First-principles data

Compound	Space group	Case	Functional	Result	measured
Ag-Cu-Sn compound Ag5CuSn2	Pm	-	GGA-PBE	lattice parameter along the a axis 5.133 Å; lattice parameter b 4.793 Å; unit-cell parameter c 6.009 Å; density 9.438 g/cm³; mean nearest-neighbour (NN) spacing 2.902 Å; angle β between the conventional lattice vectors a and c 90.24 °	-
GeSiO4	P-421m	under uniaxial strain of +1% in the [001] direction	GGA-PBEsol	lattice parameter along the a axis 4.291 Å; unit-cell parameter c 5.637 Å; density 5.271 g/cm³; mean nearest-neighbour (NN) spacing 1.803 Å; shortest bond length from O to its first coordination sphere 1.786 Å; distance from O to its farthest first-shell neighbor 1.889 Å	-
GeSi2N4	Pm	-1.5% biaxial strain parallel to (100)	GGA-PBE	lattice parameter along the a axis 7.826 Å; lattice parameter b 2.942 Å; unit-cell parameter c 7.702 Å; density 3.958 g/cm³; mean nearest-neighbour (NN) spacing 1.750 Å; shortest bond length from Ge to its first coordination sphere 1.812 Å	-
SnPt3S6Se2	P3m1	-	PBE+D3(BJ)	lattice parameter along the a axis 3.647 Å; unit-cell parameter c 20.06 Å; density 7.575 g/cm³; mean nearest-neighbour (NN) spacing 2.468 Å	-
tantalum niobium phosphide TaNbP2	Imm2	+1.6% biaxial strain parallel to (001)	GGA-PBE	lattice parameter along the a axis 3.385 Å; lattice parameter b 3.400 Å; unit-cell parameter c 11.26 Å; density 8.606 g/cm³; mean nearest-neighbour (NN) spacing 2.544 Å; shortest bond length from P to its first coordination sphere 2.544 Å	-
PbSiGe2	P3m1	+1.6% biaxial strain parallel to (0001)	GGA-PBE	lattice parameter along the a axis 4.287 Å; unit-cell parameter c 21.04 Å; density 5.661 g/cm³; mean nearest-neighbour (NN) spacing 2.562 Å; shortest bond length from Ge to its first coordination sphere 2.418 Å; distance from Ge to its farthest first-shell neighbor 2.794 Å	-
copper tin antimonide CuSn2Sb2	P-3m1	pressurized to 2 GPa	GGA-PBE	lattice parameter along the a axis 3.304 Å; unit-cell parameter c 25.34 Å; density 7.551 g/cm³; mean nearest-neighbour (NN) spacing 3.018 Å; average of the 6 shortest interatomic distances from the Cu site 2.590 Å	-
FeRu3Zn2Ge2	I4mm	-	GGA-PBE	lattice parameter along the a axis 4.278 Å; unit-cell parameter c 11.97 Å; density 9.628 g/cm³; mean nearest-neighbour (NN) spacing 2.565 Å	-
Ta4CN3	R-3m	pressurized to 7.5 GPa	GGA-PBEsol	lattice parameter along the a axis 3.089 Å; unit-cell parameter c 30.30 Å; density 15.48 g/cm³; mean nearest-neighbour (NN) spacing 2.167 Å; shortest bond length from N to its first coordination sphere 2.159 Å; distance from N to its farthest first-shell neighbor 2.235 Å	-
MnP-type FeAs	Pnma	-0.75% biaxial strain in the (100) plane	GGA-PBEsol	lattice parameter along the a axis 5.416 Å; lattice parameter b 3.195 Å; unit-cell parameter c 5.916 Å; density 8.486 g/cm³; mean nearest-neighbour (NN) spacing 2.301 Å; shortest bond length from As to its first coordination sphere 2.301 Å	FeAs (Pnma): a = 5.439, b = 3.373, c = 6.028 Å (diffraction, on the paper's own axes); unstrained FeAs (Pnma): density = 7.83 g/cm³
SiGe	Cm	+0.8% biaxial strain parallel to (010)	GGA-PBE	lattice parameter along the a axis 13.26 Å; lattice parameter b 3.955 Å; unit-cell parameter c 5.655 Å; density 3.738 g/cm³; mean nearest-neighbour (NN) spacing 2.415 Å; shortest bond length from Si to its first coordination sphere 2.383 Å	-
KCrAs2O7	C2	-	GGA-PBEsol	lattice parameter along the a axis 7.522 Å; lattice parameter b 8.382 Å; unit-cell parameter c 6.516 Å; density 3.009 g/cm³; mean nearest-neighbour (NN) spacing 1.818 Å; angle β between the conventional lattice vectors a and c 108.5 °	-